| compound | space group | theory | remark | result | lab value |
|---|---|---|---|---|---|
| tetragonal Ti2RuGe2 | #127 | DFT (r2SCAN) | - | reflectivity at 450 nm 50 %; reflectivity at 550 nm 51 %; reflectivity at 633 nm 49 %; reflectivity at 650 nm 48 % | - |
| monoclinic RbAg2F4 | #15 | hybrid DFT (HSE06) | - | theoretical bandgap energy 1.75 eV | - |
| orthorhombic SrCaGaSn | #38 | DFT (r2SCAN) | metallic, and in good metals electrons carry most of the heat | Pugh's ratio B/G 1.33; longitudinal acoustic velocity 4.22 km/s; speed of sound (transverse waves) 2.58 km/s; vm 2.85 km/s; θD 271 K; amorphous limit of the lattice thermal conductivity 0.53 W m⁻¹ K⁻¹ | - |
| hexagonal Rb4Na2BiSb | #187 | r²SCAN+rVV10 | - | me* (∥ ab) 0.13 m0; me*[001] 0.17 m0 | - |
| MgAg8Ga6 | R-3 | DFT (r2SCAN) | - | interband part of Im ε(ω) at a photon energy of 3 eV 7.4; interband part of Im ε(ω) at a photon energy of 5 eV 3.4 | - |
| orthorhombic Sr2Fe2O5 | #55 | r²SCAN+U | - | cell volume per atom 13.0 Å3/atom | Sr2Fe2O5 (Ima2): volume 13.57 Å³/atom (diffraction) |
| FeSi2 | Fm-3m | DFT (r2SCAN) | - | slope of ln(magnetic moment) vs. ln(volume) 5.97; bulk modulus 151 GPa | FeSi2 (Cmce): bulk modulus 243.5 GPa |
| monoclinic Ca2Ir2Si2C | #12 | DFT (r2SCAN) | - | electric field gradient Vzz at C -4.10 ×10²¹ V/m²; asymmetry parameter of the electric field gradient at C 0.38 | - |